monoclinic TiSi3O8 in C2/m, #12 by B3LYP → theoretical minimum vertical band gap 3.847 eV
cubic La2AgSn in Fm-3m, #225 by PBEsol → theoretical energy gap 0.00 eV
orthorhombic Al2Sn2Se3S in Fmm2, #42 by MACE-MPA-0 (machine-learned potential) → polycrystalline shear wave velocity 2.152 km/s, Debye temperature from elastic wave velocities 240.3 K
cubic Ti3AuN in Pm-3m, #221, +2% (001) biaxial strain by HSE06 → theoretical energy gap 0.00 eV
rhombohedral Sb3Se2 in R-3m, #166, -1.2% (0001) biaxial strain by SevenNet-l3i5 (machine-learned potential) (remark: without LO-TO splitting) → maximum zone-center phonon frequency (no LO-TO splitting) 164 cm^-1
tetragonal PtPd2Au in P4/mmm, #123 by PBEsol → ρ(300 K) 6.3 μΩ-cm
CsCl-type RhGa by rSCAN → average volume per atom 13.6 Å³ per atom [lab value: volume = 13.55 Å³/atom (diffraction)]
tetragonal YAgNiB2C in I-4m2, #119 by LAK → E_form -0.16 eV per atom
tetragonal Ba2TaSnO6 in P4/mmm, #123, uniaxial strain ∥ [110]: -0.75% by HISS → average volume per atom 14.0 Å³ per atom
rhombohedral GeSbTe3 in R3m, #160, -2.4% uniaxial deformation along [1-100], cell otherwise fixed by LDA → theoretical energy gap 0.00 eV
half-Heusler TiCoAs, under 8 GPa by r2SCAN → lowest ω_opt(Γ) (< 0 if imaginary) 274.2 cm^-1, direction-averaged lattice contribution to the thermal conductivity at 300 K 41.45 W/(m K), Tr(κ_L)/3 at 300 K with zero isotopic mass variance 42.58 W/(m K)
SnSi3O8 in Immm by PBEsol (remark: doubtful: two programs disagree under PBEsol) → lowest ω_opt(Γ) (< 0 if imaginary) 93.61 cm^-1
Pd4Se in P-421c by SCAN+rVV10 → density of electronic states g(E) within roughly 0.2 eV on either side of the Fermi level 0.436 states/eV per atom
rhombohedral Ti2VMo2 in R-3m, #166 by r2SCAN → E_form -0.07 eV per atom
orthorhombic TiCrRu5Ir in Amm2, #38, under 8 GPa by r2SCAN (remark: without LO-TO splitting) → maximum zone-center phonon frequency (no LO-TO splitting) 257 cm^-1
A15 V3Pd in Pm-3n by r2SCAN (remark: without LO-TO splitting) → maximum zone-center phonon frequency (no LO-TO splitting) 297 cm^-1
tetragonal BSi2P in I-42d, #122, uniaxial strain ∥ [100]: -1.2% by LDA → average volume per atom 14.8 Å³ per atom
tetragonal ScBi2O4Br in P4/mmm, #123 by LAK → theoretical energy gap 2.35 eV
trigonal NbTiMo4 in P3m1, #156 by PBEsol → lowest ω_opt(Γ) (< 0 if imaginary) 180.1 cm^-1, ρ_ab (phonon-limited, 300 K) 7.809 μΩ-cm, phonon resistivity ρ_ph parallel to c at T = 300 K 8.996 μΩ-cm, electron-phonon mass enhancement parameter λ 0.305, mean free path l_e of conduction electrons at 300 K 10.91 nm
cubic VMnFeSn in F-43m, #216, fixed TaMnFeSn cell by r2SCAN (remark: doubtful) → density of electronic states g(E) within roughly 0.2 eV on either side of the Fermi level 0.845 states/eV per atom, avg. Fermi velocity v_F 2.372 10⁵ m/s, spin polarization around the Fermi energy -57.77 %, largest local magnetic moment (spin contribution) 3.384 μB
orthorhombic HfWO5 in Amm2, #38 by HISS → average volume per atom 13.9 Å³ per atom
L12 TiPd3 in Pm-3m, #221 by OFR2 (remark: doubtful: the average over energy may be far from the value at the Fermi level itself, and can even change the other way) → density of electronic states g(E) within roughly 0.2 eV on either side of the Fermi level 0.491 states/eV per atom
monoclinic CaCuBiTe3 in P2_1/m, #11 by r2SCAN → average volume per atom 30.6 Å³ per atom
2H-niobium disulfide by LAK → density of electronic states g(E) within roughly 0.2 eV on either side of the Fermi level 0.893 states/eV per atom